MoAl5BC3 (P3m1) by DFT (r2SCAN) -> volume 11.8 Å³ per atom
BeZr2N3F (P21) by DFT (r2SCAN) -> volume 11.4 Å³ per atom
Cs2FeScO4 (Pc) by r²SCAN+U -> volume 20.1 Å³ per atom
KTlTe₂ (#82) by r²SCAN+rVV10 -> volume 34.2 Å³ per atom
Rh3B (Pnma) by DFT (r2SCAN) -> volume 11.9 Å³ per atom
CsTcH₈ (#12) by DFT (r2SCAN) -> volume 14.2 Å³ per atom
TlS (#64) by r²SCAN+rVV10 -> volume 26.0 Å³ per atom [experimental value: TlS (I4/mcm): volume 25.76 Å³/atom (diffraction)]
Be11C4N2 (P-4m2) by r²SCAN+rVV10 -> volume 6.8 Å³ per atom
Y2Rh (I4/mcm) by DFT (r2SCAN) -> volume 24.6 Å³ per atom
YBiTeI (#166) by r²SCAN+rVV10 -> volume 37.8 Å³ per atom
Eu₅Nb₄MoO₂₀ (#15) by DFT (r2SCAN) -> volume 13.1 Å³ per atom
CsHg₄Cl₅ (#12) by r²SCAN+rVV10 -> volume 28.5 Å³ per atom
UMoC (#166) by DFT (r2SCAN) -> volume 14.5 Å³ per atom
SrGe₂N₂ (#164) by DFT (r2SCAN) -> volume 16.8 Å³ per atom
VI₂ (#62) by PBE+D3 -> volume 29.6 Å³ per atom
Cs₂AuF₅ (#12) by DFT (r2SCAN) -> volume 21.3 Å³ per atom
half-Heusler MnIrSb (F-43m) by DFT (r2SCAN) -> volume 19.1 Å³ per atom
TaOs₆Ir₃ (#160) by DFT (r2SCAN) -> volume 14.4 Å³ per atom
KLuO₂ (#194) by DFT-PBE -> volume 15.7 Å³ per atom
As₂S₃ (#5) by r²SCAN+D4 -> volume 24.4 Å³ per atom [experimental value: As2S3 (P21/c): volume 23.14 Å³/atom (diffraction)]
Mn₃Ru (#225) by DFT (r2SCAN) -> volume 14.0 Å³ per atom
KSmS2 (R-3m) by DFT-PBE -> volume 27.4 Å³ per atom [experimental value: volume 26.78 Å³/atom (293 K, diffraction)]
AgTaCl7 (P-1) by r²SCAN+rVV10 -> volume 25.3 Å³ per atom
NaBrF₄ (#140) by DFT-PBE -> volume 15.4 Å³ per atom
Mg₁₀O₁₀S (#3) by r²SCAN+rVV10 -> volume 10.1 Å³ per atom
Fe(IO3)3 (P63) by DFT (r2SCAN) -> volume 14.7 Å³ per atom
Lu₂RuC₂ (#62) by DFT-PBE -> volume 15.1 Å³ per atom
double perovskite Cs₂LiLuCl₆ by r²SCAN0 -> volume 28.1 Å³ per atom
RbY₄Se₄ (#139) by DFT (r2SCAN) -> volume 28.9 Å³ per atom
AgP4I (P-1) by DFT (r2SCAN) -> volume 24.5 Å³ per atom
Li₂PtPb (#216) by DFT (r2SCAN) -> volume 16.8 Å³ per atom
ZnS₂O₇ (#2) by DFT-PBE -> volume 14.2 Å³ per atom